DFT results

- ZrTe2 (R-3m): rVV10 (remark: without LO-TO splitting) highest-frequency Γ mode without LO–TO splitting 200 cm^-1
- Rb2Li2SiO4 (C2/m): r2SCAN ρ 4.368 g/cm^3, mean NN distance 2.022 Å, cell length a 11.50 Å, unit-cell parameter b 3.098 Å, c 6.263 Å, angle between the a and c axes of the conventional cell 109.3 °
- Ga₂BAs₂Sb (Imm2): LDA me* 0.17 m₀
- B₂NP (P3m1), -1.5% equibiaxial strain in (11-20): r2SCAN out-of-plane strain ε⊥ for the (11-20) orientation 0.504 %
- In₂Al₂PSb₃ (P-4m2): vdW-DF3-opt2 computed direct band gap 0.333 eV
- Cs₂Rb₂OBr₂ (I4/mmm): r2SCAN (remark: doubtful) harmonic mean of the directional hole effective masses 1.388 m₀
- InGaOSe₂ (Cc): PBEsol ΔHf -0.8 eV/atom
- Rh₆AsP₃ (Fmm2): SCAN (remark: doubtful: it includes the strain energy of another functional's geometry) Rh₃P₂–Rh₃As₂ mixing energy (P-4m2 endmembers as reference) 0.839 meV atom⁻¹
- MoRuNiAl (F-43m): r²SCAN+rVV10 computed band gap 0.0 eV
- NbTaC2 (P4mm): MS2 mean density of states in a window of roughly ±0.4 eV centred on EF 0.310 states/eV per atom
- Gd₃ScN (Pm-3m): MACE-MPA-0 (machine-learned potential) (remark: without LO-TO splitting) highest-frequency Γ mode without LO–TO splitting 239 cm^-1
- Cu3PtGa4 (P4/mmm): optB88-vdW (remark: doubtful: it includes the strain energy of another functional's geometry) ΔHf 0.0 eV/atom
- TaNi5 (F-43m), +1.2% uniaxial strain along [111]: PET-MAD-S 1.6 (machine-learned potential) cell volume per atom 12 Å³/atom
- half-Heusler NbIrGe (F-43m): PET-OMat-S (machine-learned potential) frequency of the lowest Γ-point optical mode (negative values denote imaginary frequencies) 191.3 cm^-1
- SrMgAl₃ (I-4m2): PET-MAD-S 1.6 (machine-learned potential) ΔHf -0.2 eV/atom
- Ca3Se2Te (P-3m1): PBEsol Debye temperature from elastic wave velocities 301.0 K
- Ga₄AlPAs₄ (R3m), -0.75% equibiaxial strain in (0001): GFN1-xTB (tight binding) strain energy Es 1.048 meV atom⁻¹, half-trace of the in-plane stress tensor (compression negative) -0.978 GPa
- Si₄CGe₃ (P-4m2): rev-vdW-DF2 cell volume per atom 19 Å³/atom
- orthorhombic AgAlO₂: r²SCAN+D4 average electronic part of the relative permittivity 3.855, direction-averaged n(0) 1.963
- VPtGe (P2₁/m): r2SCAN frequency of the lowest Γ-point optical mode (negative values denote imaginary frequencies) 99.49 cm^-1
- GaAlN₂ (R3m), -0.5% [11-20] uniaxial strain: PBEsol on HSE06 bands + SOC (remark: doubtful: the differences between the cells may be largely numerical noise or rounding) mean mobility of electrons over crystal directions at 300 K 1427 cm² V⁻¹ s⁻¹, electron mobility parallel to the applied stress at 300 K 1460 cm² V⁻¹ s⁻¹ [observed: Al0.5Ga0.5N (alloy, P63mc): electron mobility = 33.6 cm²/(V s) (film, doped, 1.4e+18 carriers per cm³, 295 K, Hall mobility, van der Pauw Hall effect)]
- NbGeAs (I4mm): HSE06 ΔHf -0.4 eV/atom
- Rb₂ThPbSeS₃ (Pm): SevenNet-0 (machine-learned potential) ΔHf -1.4 eV/atom
- Nb₂S₃O (Pm): PBEsol+DMFT maximum PM-phase persistent d-shell moment 0.190 μ_B, largest instantaneous d-shell magnetic moment 1.654 μ_B, quasiparticle mass renormalization 1.120